First-principles data

ordered HgTe0.75Se0.25 (P-43m) | PET-MAD-S 1.6+D3(BJ) (machine-learned potential) | volume: 33.4 Å³ per atom
Ga3As2Sb(010) slab (Imm2), 18.5 Å thick | HSE06@PBE | electron affinity: 3.74 eV
ordered W0.6Mo0.4(010) slab (Fmmm), 4.5 Å thick | EAM (force field) | surface energy: 2.40 J/m²
NaCl-type RbH | DFT-PBE | calculated band gap: 2.89 eV; vs experiment: band gap = 4.91 eV (powder, optical transmission)
SnSi2 (tin silicide) (I4/mmm), (100)-oriented surface, 6.7 Å thick | DFT-PBE (remark: doubtful) | density of states within about 0.2 eV of the Fermi level: 0.490 states/eV per atom
Ta-Ti compound TaTi (Pm-3m), (110)-oriented surface, 4.6 Å thick | MACE-MPA-0 (machine-learned potential) | surface energy: 1.74 J/m²
Ga6P3As2Sb (P3m1), Fe substituting for Ga (next to 3 As and 1 P), 16.7% Fe | DFT-r2SCAN (remark: doubtful: the moment doesn't fit the electron count, so bands are partly filled on this k-mesh) | net spin moment of the cell: 3.793 μB | largest spin moment on one atom: 3.204 μB
In2Al2N3P (Cm) | DFT-PBEsol | formation energy: -0.45 eV per atom
Nb3S2O2 (Pm), substitutional P impurity at the S site (PS) (site 3 of 4), 25% P-doped | DFT-PBEsol | density of states within about 0.4 eV of the Fermi level: 0.465 states/eV per atom
ordered Mg0.5Zn0.5Cl2 (C2/m), sheet, 1-layer slab | PBE+D3 (remark: doubtful: it includes the strain energy of another functional's geometry) | formation energy: -1.53 eV per atom
Mn-Co-Pd-Ni compound MnCoPdNi (Pmm2) | WC | magnetic moment: 1.53 μB per atom
InGaSe3 (indium gallium selenide) (R3c), (11-20)-oriented surface, 6.8 Å thick | DFT-r2SCAN | electron affinity: 5.02 eV
La2OS2(010) slab (Pnma), 4.1 Å thick | PBE+D3(BJ) | calculated smallest direct gap: 2.648 eV
ilmenite-type MnSnO3, substitutional Cr impurity at the Sn site (CrSn), substitution level 1/8 | DFT-r2SCAN | calculated widest gap near the Fermi level: 1.137 eV | calculated gap between filled and empty levels: 0.000 eV
MgZnSSe (R3m), (11-20) surface, 8.0 Å film | DFT-PBEsol | electron affinity: 3.59 eV
PdCo5NiAgIn4 (Pmm2) | DFT (LDA) (remark: doubtful: it includes the strain energy of another functional's geometry) | energy of mixing from PdNi6AgIn4 and PdCo6AgIn4 in the Pmm2 structure: 6.089 meV/atom
Fe2Ni (P-3m1), (10-11) surface, 7.9 Å film | DFT-PBE | work function: 4.65 eV
Al3Ga3As4Sb2 (Cm) | SCAN (remark: doubtful: it includes the strain energy of another functional's geometry) | energy of mixing from Ga3As2Sb and Al3As2Sb in the Imm2 structure: 3.240 meV/atom
Ru2GaP (P21), (100) surface, 14.1 Å film | DFT-r2SCAN | work function: 4.62 eV
Ag5PS4Cl2 (Amm2) | DFT-PBEsol | calculated band gap: 1.33 eV; vs experiment: optical gap = 2.71 eV (at room temperature, by diffuse reflectance)
B4 ZnO(10-10) slab, 8.4 Å thick | DFT-r2SCAN | ionization energy: 5.88 eV; vs experiment: ionisation energy = 8 eV ((10-10) face)
ordered In0.5Ga0.5S, substitutional Ge impurity at the Ga site (GeGa) in a sheet, 11.1% Ge-doped | DFT-r2SCAN (remark: doubtful) | work function: 5.08 eV
ordered Hf0.25Zr0.75 (P-6m2), neutral antisite Zr on the Hf sublattice (ZrHf), 36-atom simulation cell, Zr-rich chemical potentials | LAK (remark: doubtful: it includes the strain energy of another functional's geometry) | formation energy: 0.38 eV
KHg2 (Imma), La substituting for K, 1 in 8 | DFT-r2SCAN | substitution energy: -0.08 eV
Pt3PdSi4 (platinum palladium silicide) (Pmc2_1) | DFT-PBE | formation energy: -0.64 eV per atom
IrCo2Ni (P21/m), (100) surface, 5.1 Å film | PET-OMat-S (machine-learned potential) | surface energy: 2.53 J/m²
ordered ZnS0.25Se0.25Te0.5 (Cm) | HSE06@PBE | calculated widest gap near the Fermi level: 1.769 eV | calculated gap between filled and empty levels: 1.769 eV
baddeleyite-type HfO2(010) slab, 5.2 Å thick | DFT-PBE | ionization energy: 3.89 eV
InN (F-43m), (110) surface, 5.3 Å film | DFT (LDA) | calculated band gap: 0.64 eV; vs experiment: bulk InN (zincblende, F-43m): band gap = 0.61 eV (direct)
baddeleyite (ZrO2), substitutional Y impurity at the Zr site (YZr), substitution level 1/8 | DFT-PBE | lattice constant a: 5.276 Å | lattice constant b: 5.263 Å | lattice constant c: 5.396 Å | mean distance from the doped site to its 7 nearest neighbours: 2.290 Å | change in volume per atom: 2.207 %
PbSiC2 (P3m1) | PET-MAD-S 1.6+D3(BJ) (machine-learned potential) | volume: 14.1 Å³ per atom
InGa2N3 (indium gallium nitride) (Cmc2_1), (100)-oriented surface, 9.9 Å thick | HSE06@PBE | ionization energy: 6.84 eV